DFT results

| Formula | Space group | Case | Method | Remark | Volume [Å³/atom] | expt. |
|---|---|---|---|---|---|---|
| Ca4Pd4ZnAg | C2/m | - | r2SCAN | - | 21.5 | - |
| monoclinic LuBS3 | No. 12 | - | LDA | - | 16.5 | - |
| trigonal ordered In0.25Al0.75N | No. 156 | uniaxial [0001] strain of +1% | PBEsol | - | 11.7 | - |
| monoclinic Li2LaBiTe4 | No. 10 | - | r2SCAN | - | 31.0 | - |
| PbVO2H | P4/mmm | - | r2SCAN+rVV10 | not the ground state | 11.5 | - |
| A15 Ta3Au | - | uniaxial [001] strain of +0.5% | PBEsol | - | 17.4 | unstrained Ta3Au (Pm-3n): volume = 17.78 Å³/atom (diffraction) |
| trigonal In4Al2PSb5 | No. 156 | biaxially strained by -1.5% in the (0001) plane | PBEsol | - | 30.4 | - |
| Y3PdZn2 | P-3m1 | - | LDA | - | 20.7 | - |
| Hg2WMoN4 | P-6m2 | - | PBEsol | - | 12.6 | - |
| tetragonal ZrCuGa5 | No. 123 | - | PET-OMat-S (machine-learned potential) | - | 17.3 | - |
| VIr | Pm-3m | - | HISS | - | 14.4 | VIr (P4/mmm): volume = 14.00 Å³/atom (diffraction) |
| hexagonal YMoB4 | No. 191 | - | LDA | - | 9.6 | YMoB4 (Pbam): volume = 10.51 Å³/atom (diffraction) |
| Sr2TiSnO6 | I4/m | - | r2SCAN | - | 12.6 | - |
| LaTiCu2Ga | I-4m2 | - | r2SCAN+SOC | - | 18.6 | - |
| cubic MnCo3 | No. 221 | - | MEAM (force field) | - | 11.2 | - |
| rhombohedral Ga3Al2N4P | No. 160 | biaxially strained by +1% in the (10-10) plane | HSE06 | - | 12.7 | - |